Within SevenNet-0 (machine-learned potential), B2 PdMn (Pm-3m) is found to have a V/N of 15.3 Å^3/atom. Measurements on PdMn (Pm-3m) find a volume of 15.63 Å³/atom (diffraction).